ordered WS<sub>1.5</sub>Te<sub>0.5</sub> (space group No. 156) by vdW-DF-C09 → calculated minimum direct band gap 1.095 eV
NiO<sub>4</sub>Te (space group No. 14) by PBE+U → maximum local spin moment 1.790 μ_B
MgO<sub>6</sub>Sn<sub>5</sub> (space group No. 8) by MACE-MPA-0 (machine-learned potential) → V/N 18.7 Å3/atom
lacunar spinel GaS<sub>8</sub>V<sub>4</sub> (space group No. 216) by WC → magnetic moment per atom 0.38 Bohr magnetons per atom; vs experiment: saturation moment per atom 0.062 μB
ordered Hf<sub>0.75</sub>Zr<sub>0.25</sub>N (space group No. 221) by DFT-PBEsol → lowest zone-center optical phonon frequency (negative if imaginary) 147.8 1/cm
Au<sub>2</sub>Cu (space group No. 164), +0.75% biaxial strain in the (0001) plane by PBE+D3(BJ) → V/N 15.6 Å3/atom
titanium dioxide (space group No. 137), on the lattice of HfO2 by BLYP → calculated minimum direct band gap 1.999 eV; vs experiment: unstrained TiO2 (anatase, I41/amd): smallest direct gap 3.98 eV (experiment quoted from earlier work)
NaAl2As2 (space group R-3m) by rev-vdW-DF2 → DOS near E<sub>F</sub> (about ±0.2 eV) 0.193 states/eV per atom, directionally averaged bare plasma frequency 3.083 eV, Drude plasma frequency for light polarized in the basal plane 3.585 eV, intraband plasma frequency ω<sub>p</sub> (E ∥ c) 1.671 eV, direction-averaged ρλ 35.25 10⁻¹⁶ Ω m², product of resistivity and electron mean free path in the ab plane 26.13 10⁻¹⁶ Ω m²
HfO<sub>8</sub>Si<sub>2</sub>Sn (space group No. 119), +2% biaxial strain in the (110) plane, other dimensions held by DFT-PBEsol → strain energy 13.13 meV/atom, average in-plane stress (tensile positive) 9.405 GPa
2H delafossite cuprous aluminate by DFT-PBEsol → E<sub>form</sub> -2.16 eV per atom
chromium arsenate (space group No. 63) by DFT (LDA) (remark: not the ground state) → magnetic moment per atom 0.50 Bohr magnetons per atom
Ge<sub>2</sub>SeSnTe<sub>2</sub> (space group No. 44), +3.6% biaxial strain in the (001) plane, other dimensions held by DFT-PBE → mean NN distance 2.856 Å, smallest first-neighbour distance of germanium 2.849 Å, longest Ge–neighbour distance in the first coordination sphere 3.411 Å
ordered CdSe<sub>0.4</sub>Te<sub>0.6</sub> (space group No. 119) by DFT-PBE → ρ 5.432 g/cm^3, mean NN distance 2.774 Å, lattice constant a 4.581 Å, c 32.13 Å, mean distance d<sub>avg</sub> of the 4 nearest atoms from the Cd site 2.799 Å
Bi2Te3-type indium(III) telluride (space group No. 166) by rev-vdW-DF2 → DOS near E<sub>F</sub> (about ±0.2 eV) 0.292 states/eV per atom
AlLa<sub>2</sub>LuO<sub>6</sub> (space group No. 148) by DFT (LDA) → lattice constant a 5.639 Å, c 13.38 Å, ρ 7.788 g/cm^3, mean NN distance 2.021 Å
GaInTe<sub>3</sub> (space group No. 155) by DFT-PBE → E<sub>form</sub> -0.17 eV per atom